DFT results

Within r2SCAN, the (114) facet of tetragonal Ag3La5 in #140 is found to have a surface energy of 0.83 J/m².
rhombohedral Au17Ca2 in #166 was studied in r2SCAN, where its net magnetic moment equals 0.00 μB per atom.
rhombohedral GaFe8 in #148 was studied in r2SCAN (remark: not an altermagnet), where its spin polarisation of a current along its best direction equals 0.00 %, its largest altermagnetic splitting equals 0.00 eV and its mean altermagnetic splitting equals 0.000 eV.
tetragonal WLi4O5 in #79 was studied in r2SCAN, where its bulk modulus equals 77 GPa.
ZnBeO2 in Pna21 was studied in r2SCAN, where its formation energy equals -2.28 eV per atom.
rhombohedral Mn3TeO6 in #148 was studied in HSE06, where its calculated band gap equals 2.69 eV. When it is measured, the optical gap is 2.6 eV (from a plot for an indirect gap, at room temperature, by diffuse reflectance, on a powder).
Within r2SCAN, monoclinic Sn2Zn2Sb3N in #5 is found to have a net magnetic moment of 0.00 μB per atom.
orthorhombic Sc3GeS2 in #71 was studied in r2SCAN, where its bulk modulus equals 94 GPa.
Within HSE06, hexagonal Ba3As2P in #189 is found to have a calculated least direct gap of 1.14 eV.
orthorhombic Bi2SiO5 in #36 was studied in the RPA on the bulk modulus (on r²SCAN's orbitals), where its bulk modulus by the RPA equals 80 GPa. As measured, Bi2SiO5 (monoclinic ferroelectric, Cc) has a bulk modulus of 69 GPa (300 K, high-pressure synchrotron powder XRD).
Within a learned potential (on structures that it relaxed and DFT didn't), cubic MgLi6I8 in #225 (ion: Li, by: vacancy, directions: 1) is found to have a migration barrier for Li by vacancies along the easiest path, by a learned potential of 0.16 eV.
Within r2SCAN, tetragonal SnTh2N2 in #139 is found to have a bulk modulus of 62 GPa.